Calculated properties

With GGA-PBE, we obtain for GdCr2B6 [Immm] a shear modulus of 182 GPa and a Young's modulus of 432 GPa.

Calculations on tetragonal europium rhodium phosphide EuRh2P2 [I4/mmm] with r²SCAN yield a shear modulus of 78 GPa and a Young's modulus of 198 GPa.

With r2SCAN+rVV10, we obtain for tetragonal RbMn2HTe2 [P4/mmm] a shear modulus of 23 GPa and a Young's modulus of 55 GPa.

Calculations on orthorhombic molybdenum mononitride (MoN) [Pnma] with r²SCAN yield a shear modulus of 222 GPa and a Young's modulus of 550 GPa. Measurements on MoN (P63mc) find a shear modulus of 190 GPa (ultrasonic sound velocities).

Calculations on ScNiBN [P4/nmm] with GGA-PBE yield a shear modulus of 104 GPa and a Young's modulus of 265 GPa.

With r2SCAN+rVV10, we obtain for trigonal intermetallic Mg11Bi8 [P-3m1] a shear modulus of 8 GPa and a Young's modulus of 22 GPa.

Calculations on tetragonal intermetallic RhPd4Zn5 [P4/mmm] with r²SCAN yield a shear modulus of 34 GPa and a Young's modulus of 96 GPa.

Calculations on KCuTe [P63/mmc] with r2SCAN+rVV10 yield a shear modulus of 23 GPa and a Young's modulus of 56 GPa.

Calculations on orthorhombic intermetallic ScCoAl2 [Cmcm] with r²SCAN yield a shear modulus of 59 GPa and a Young's modulus of 151 GPa.

Calculations on tetragonal potassium iridium tin antimonide KIr2SnSb [P4/nmm] with r²SCAN yield a shear modulus of 20 GPa and a Young's modulus of 50 GPa.

Calculations on rhombohedral potassium gold thallium arsenide KAu3Tl2As2 [R-3m] with r2SCAN+rVV10 yield a shear modulus of 6 GPa and a Young's modulus of 17 GPa.

With r²SCAN, we obtain for orthorhombic perovskite sodium antimonate a shear modulus of 106.8 GPa and a Young's modulus of 259 GPa.